Zr3MoRh2 [P4/mmm] by TPSS (remark: doubtful: it includes the strain energy of another functional's geometry) → E_f -0.6 eV/atom
orthorhombic LaTaO₄ by PBEsol → E_f -3.3 eV/atom
CaSO₄ [I4₁/amd, no. 141] by PBEsol → E_f -2.3 eV/atom [measured: CaSO4 (orthorhombic, Cmcm): formation enthalpy = -1434.1 kJ/mol, or -2.4772 eV/atom (298 K)]
La₂SH₄ [R3̄m, no. 166] by LDA → E_f -1.2 eV/atom
Zn₆TeS₄Se [Cm, no. 8] by PET-OMAD-S+D3(BJ) (machine-learned potential) → E_f -0.7 eV/atom
CaCu₄Sn [F4̄3m, no. 216] by rSCAN (remark: doubtful: it includes the strain energy of another functional's geometry) → E_f -0.2 eV/atom
CaTiO₃ [R3̄, no. 148] by RPA@r2SCAN → E_f -3.3 eV/atom [measured: CaTiO3 (perovskite, Pnma): formation enthalpy = -1658.5 kJ/mol (298 K)]
TaNbAl₆ [P4/mmm, no. 123] by RPA@r2SCAN → E_f 0.1 eV/atom
Ba₂CaTe₃ [P3̄m1, no. 164] by PBEsol → E_f -1.7 eV/atom
HfAg₂Au [I4/mmm, no. 139] by PBEsol → E_f -0.2 eV/atom
B2 PdCu [Pm3̄m, no. 221] by LDA → E_f -0.1 eV/atom [measured: formation enthalpy = -25.3 kJ/mol]
Hf₂ZrSe₆ [R3̄, no. 148] by MS-B86bl (remark: doubtful: it includes the strain energy of another functional's geometry) → E_f -1.3 eV/atom
W5RuN6 [P-6m2] by HSE06 → E_f 0.1 eV/atom
Zn₂Ge₂Bi₃As [C2, no. 5] by SG4 → E_f 0.2 eV/atom
MgTaVO₂F₈ [Cm, no. 8] by rVV10 → E_f -3.1 eV/atom
Sn2S3Se [P-1] by HSE06+D3(BJ) → E_f -0.6 eV/atom